DFT results

PBE gives trigonal Ta6CN2 (P312) (biaxial ε_∥ = -1.6%, (10-10) plane) a volume of 13 Å³ per atom. LDA gives cubic copper(I) oxide (Pn-3m) (biaxial ε_∥ = +2.4%, (001) plane) a volume of 12 Å³ per atom. In the lab, unstrained Cu2O (Pn-3m) shows a volume of 12.97 Å³/atom (diffraction). SevenNet-0+D3(BJ) (machine-learned potential) predicts that β-silicon nitride (biaxial ε_∥ = -1%, (10-10) plane) has a volume of 10 Å³ per atom. Measurements on unstrained Si3N4 (P63/m) find a volume of 10.39 Å³/atom (200 K, diffraction). PBEsol predicts that NaLiTe2 (P63/mmc) (+0.75% biaxial strain in the (0001) plane) has a volume of 28 Å³ per atom. r²SCAN predicts that hcp Sc (P63/mmc) (+0.75% biaxial strain in the (10-10) plane) has a volume of 25 Å³ per atom. In experiments on unstrained Sc (P63/mmc), the volume is 25.00 Å³/atom (diffraction). PBEsol gives α-cristobalite silica a volume of 15 Å³ per atom. As measured, SiO2 (P41212) has a volume of 14.11 Å³/atom (10 K, diffraction). PBE gives tetragonal Zr2MgCaP4 (P4/mmm) a volume of 20 Å³ per atom. PBEsol gives tetragonal Th2N2S (I4/mmm) a volume of 19 Å³ per atom. MACE-MPA-0 (machine-learned potential) predicts that orthorhombic TiHfSr2O6 (Pmm2) has a volume of 13 Å³ per atom. LDA predicts that rhombohedral Ge2BiSb3S8 (R3m) has a volume of 22 Å³ per atom. PET-MAD-S 1.6 (machine-learned potential) gives monoclinic SnPbAg2S4 (C2/m) (under uniaxial strain of +0.8% in the [100] direction) a volume of 21 Å³ per atom. PBEsol gives tetragonal ZrAl2MgO6 (P4/mmm) a volume of 9 Å³ per atom. PBE+U predicts that monoclinic Co3MnP4O16 (Pm) has a volume of 12 Å³ per atom. LDA predicts that orthorhombic SnSi2O6 (C222) has a volume of 16 Å³ per atom. PBE predicts that hexagonal Co11Tb3B4 (P6/mmm) has a volume of 12 Å³ per atom. PBE predicts that tetragonal HZO (I4_1/a) has a volume of 11 Å³ per atom.